Simulation summary

[DFT (r2SCAN)] WCoSi [Pnma], (012) surface: surface energy γ = 2.6 J/m^2
[hybrid DFT (HSE06)] Li4F3 [No. 129]: theoretical band gap = 0.0 eV
[DFT (r2SCAN)] Ag2HgGeSeS3 [No. 8], neutral silver monovacancy: change in total cell magnetization due to one vacancy = 0.00 Bohr magnetons
[r²SCAN+rVV10] In2Te [P-3m1]: formation enthalpy = -0.2 eV per atom [measured: In2Te (orthorhombic, Pnnm): formation enthalpy -79.9 kJ/mol (298 K)]
[DFT (r2SCAN)] ZrTi2Ga4 [No. 139]: formation enthalpy = -0.6 eV per atom
[r²SCANh] pyrophanite (MnTiO3) [No. 148], neutral oxygen monovacancy: change in total cell magnetization due to one vacancy = 0.00 Bohr magnetons
[DFT (r2SCAN)] K2U7O22 [Pbam]: surface oxygen vacancy formation energy = 2.53 eV
[DFT (r2SCAN)] CuAg5 [No. 123]: formation enthalpy = 0.0 eV per atom
[DFT (PBEsol)] SrIn2Bi2 [P63/mmc]: modulus of rigidity = 18 GPa, elastic modulus (E) = 45 GPa
[DFT (PBEsol)] Hf3InN [No. 63], (010) facet: workfunction = 4.7 eV
[hybrid DFT (HSE06)] PdSi7O16 [No. 5]: theoretical band gap = 1.7 eV
[r²SCAN+rVV10] CaCu2Zn3 [P6/mmm]: mean atomic volume = 16 A^3/atom
[DFT (r2SCAN)] Cu2SiSe2S [Cmc21]: formation enthalpy = -0.4 eV per atom
[r²SCAN+rVV10] ZnGa2Te4 [I-42m]: theoretical band gap = 0.9 eV [measured: ZnGa2Te4 (phase not stated): band gap 1.35 eV (298 K, structure uncertain)]
[hybrid DFT (HSE06)] baddeleyite-type NbON [No. 14]: theoretical minimum direct band gap = 2.94 eV, theoretical energy gap including spin-orbit interaction = 2.81 eV, mass density = 6.45 g/cm³, energy relative to competing phases = -24 meV per atom [measured: NbON (P21/c): band gap 2.1 eV (film), optical gap 2.1 eV (at an unstated temperature, on a film)]
[r²SCAN+rVV10] YWB4 [No. 55]: formation enthalpy = -0.6 eV per atom
[r²SCAN+rVV10] YSb3Te6 [No. 11]: minimum swap energy ΔE_swap over pairs of unlike atoms = 0.19 eV
[DFT (r2SCAN)] SrGa2Al2 [No. 139], (103) facet: surface energy γ = 0.8 J/m^2
[r²SCAN+rVV10] Fe4Ni [No. 166]: formation enthalpy = 0.0 eV per atom
[DFT (r2SCAN)] ZrSi2-type TiGe2: mass density = 6.65 g/cm³, energy relative to competing phases = 39 meV per atom, crystal binding energy relative to isolated atoms = 4.55 eV per atom, DOS at EF = 0.26 per eV per atom [measured: TiGe2 (TiSi2 type, Fddd): density 6.69 g/cm³ (X-ray)]
[hybrid DFT (HSE06)] Sb2Se2S [No. 62]: theoretical minimum direct band gap = 1.71 eV, theoretical energy gap including spin-orbit interaction = 1.49 eV [measured: Sb2Se2S (alloy, Pnma): band gap 1.25 eV (nanostructure, optical absorption)]
[DFT (r2SCAN)] CaRh4Ge6 [No. 121]: modulus of rigidity = 64 GPa, elastic modulus (E) = 166 GPa
[r²SCAN, against HSE06's band edges] PbZrO3 [No. 55], chromium at the zirconium position: donor energy level below the bottom of the conduction band = 2.81 eV, acceptor charge transition level referenced to the VBM = 1.22 eV, trap depth of the deepest defect level, relative to the nearest band edge = 1.22 eV, defect-related photoluminescence (PL) peak energy = 1.57 eV, classical carrier capture barrier ΔEb = 0.57 eV
[DFT (r2SCAN)] YMgGa [P-62m]: formation enthalpy = -0.6 eV per atom
[r²SCAN+rVV10] Li2Tl2GeTe4 [No. 42]: mass density = 6.39 g/cm³, energy relative to competing phases = 21 meV per atom, crystal binding energy relative to isolated atoms = 2.98 eV per atom
[DFT (r2SCAN)] Ca2MgCu2 [C2/c], (101) surface: workfunction = 3.2 eV
[r²SCAN+rVV10] NaInS2 [No. 166], (21-34) facet: surface energy γ = 0.6 J/m^2
[DFT (r2SCAN)] LiAg3 [No. 221]: bulk modulus B = 76 GPa
[r²SCAN+rVV10] rock-salt SrS: mean atomic volume = 27 A^3/atom [measured: volume 27.26 Å³/atom (diffraction)]
[hybrid DFT (HSE06)] LiBeBO3 [P-1]: theoretical minimum direct band gap = 8.37 eV
[DFT (r2SCAN)] TiTaC [No. 156], (0001) facet: surface energy γ = 2.3 J/m^2
[r²SCAN+rVV10] ZnC4H2O4·2H2O [P21/c]: bulk modulus B = 42 GPa